DFT results

Task: estimate the AM05 result for ZrW2VSi4 in #6.
Answer: calculated Eg 0.0 eV

Q: What does PBE0 give for RbZn4As3 in #123?
A: The calculated Eg is 1.2 eV.
Experimentally, it has a band gap of 0.58 eV (polycrystal, Arrhenius fit of intrinsic resistivity above 595 K).

Q: What does GW (G0W0 from PBE) give for alpha-GeSe in Pnma (-1.5% uniaxial strain along [001])?
A: The calculated Eg is 1.1 eV.
Experimentally, unstrained GeSe (orthorhombic, Pnma) has a band gap of 1.16 eV.

Q: What does GW (G0W0 from PBE) give for Ga3AlN4 in #215 (ε_biax = +3% in the (110) plane)?
A: The calculated Eg is 3.2 eV.
In the lab, Ga3AlN4 (alloy, P63mc) shows a band gap of 3.95 eV (film, 106 nm, 300 K, spectroscopic ellipsometry).

Q: What does DFT (r2SCAN) give for CoPd3 in #194 (in the CoNi3 lattice)?
A: The calculated Eg is 0.0 eV.

Q: What does PBE+D3(BJ) give for PrBiSe2Cl2 in #99 (in the PrBiTe2Cl2 lattice)?
A: The calculated Eg is 0.2 eV.

Q: What does HSE06@PBE give for Ga2AlN3 in P63mc?
A: The calculated Eg is 3.8 eV.
In the lab, Ga2AlN3 (alloy, P63mc) shows a band gap of 4.09 eV (film, photoluminescence peak).

Task: estimate the HSE06@PBE result for TaNbO5 in #10.
Answer: calculated Eg 3.8 eV

Q: What does AM05 give for tetragonal LiH2N?
A: The calculated Eg is 3.4 eV.

Q: What does PW91+SOC give for TiC in Fm-3m (on the lattice of HfC)?
A: The calculated Eg is 0.0 eV.

Q: What does GLLB-SC give for RbNaPb2Cl6 in #123 (P = 6 GPa)?
A: The calculated Eg is 3.0 eV.

Task: estimate the GW (G0W0 from PBE) result for Ge3Si in #156 (remark: doubtful: the step to a band edge, which was taken from another method's bands, may not hold here).
Answer: calculated Eg 0.7 eV

Q: What does DFT (PBE) give for RuV2WO10 in #31 (+3% biaxial strain parallel to (001), zero out-of-plane strain)?
A: The calculated Eg is 0.0 eV.

Q: What does DFT (r2SCAN) give for Li4CoZnIn2 in #160 (+1.6% biaxial strain parallel to (10-10), zero out-of-plane strain)?
A: The calculated Eg is 0.0 eV.

Task: estimate the DFT (PBE) result for pyrochlore bismuth stannate in #227 (uniaxial strain ∥ [001]: -1%).
Answer: calculated Eg 2.7 eV
When unstrained Bi2Sn2O7 (phase not stated) is measured, the optical gap is 2.79 eV (powder, direct-transition Tauc plot, UV-vis diffuse reflectance).

Q: What does r2SCAN+rVV10 give for WVP2I2 in #187?
A: The calculated Eg is 0.0 eV.